{"formula": "nickel dibromide", "sg": "P-3m1", "xc": "LDA (VWN)", "largest local spin magnetic moment μ_spin [μ_B]": 1.331, "measured": "NiBr2 (CdCl2 type, R-3m): ordered moment = 2 μB (for Ni)"}
{"formula": "iron(II) chromite", "sg": "Fd-3m", "case": "-1% biaxial strain in the (001) plane", "xc": "DFT-PBEsol", "largest local spin magnetic moment μ_spin [μ_B]": 3.000, "E_strained − E_unstrained [meV per atom]": 1.543, "average in-plane normal stress (+ tensile, − compressive) [GPa]": -2.485}
{"formula": "EuPt8NiAl2", "sg": "I41/amd", "xc": "PBE+U", "largest local spin magnetic moment μ_spin [μ_B]": 6.670}
{"formula": "Nb2VFe9", "sg": "P63mc", "xc": "DFT-PBE", "largest local spin magnetic moment μ_spin [μ_B]": 2.700}
{"formula": "EuFe4P2", "sg": "P42/mnm", "xc": "PBE+U", "largest local spin magnetic moment μ_spin [μ_B]": 6.650}
{"formula": "PbCd2V2O8", "sg": "R-3m", "xc": "PBE+U", "largest local spin magnetic moment μ_spin [μ_B]": 0.000}
{"formula": "nickel monoxide", "sg": "R-3m", "case": "+1.2% uniaxial strain along [0001]", "xc": "DFT-PBEsol", "largest local spin magnetic moment μ_spin [μ_B]": 1.264, "E_strained − E_unstrained [meV per atom]": 0.531, "applied uniaxial stress (σ > 0 for tension) [GPa]": 1.798, "measured": "unstrained NiO (rhombohedral, R-3m): ordered moment = 2 μB (for Ni, neutron diffraction)"}
{"formula": "Sr2Mn2O5", "sg": "Pbam", "xc": "SCAN", "remark": "not the ground state", "largest local spin magnetic moment μ_spin [μ_B]": 3.606, "measured": "ordered moment = 3.44 μB (for Mn, at 20 K, by neutron diffraction, on a powder)"}
{"formula": "Ba3MnRhO6", "sg": "C2/c", "xc": "DFT-r2SCAN", "largest local spin magnetic moment μ_spin [μ_B]": 3.760}
{"formula": "LaPrCl6", "sg": "P-6", "case": "+2.4% biaxial strain in the (0001) plane", "xc": "LDA (VWN)", "largest local spin magnetic moment μ_spin [μ_B]": 2.015}
{"formula": "KTlCr2F6", "sg": "Fm-3m", "case": "+3% biaxial strain in the (001) plane", "xc": "DFT (LDA)", "largest local spin magnetic moment μ_spin [μ_B]": 3.122}
{"formula": "CaCu3Sn4O12", "sg": "Im-3", "case": "on the lattice of CaCu3Ru4O12", "xc": "DFT-PBEsol", "largest local spin magnetic moment μ_spin [μ_B]": 0.580}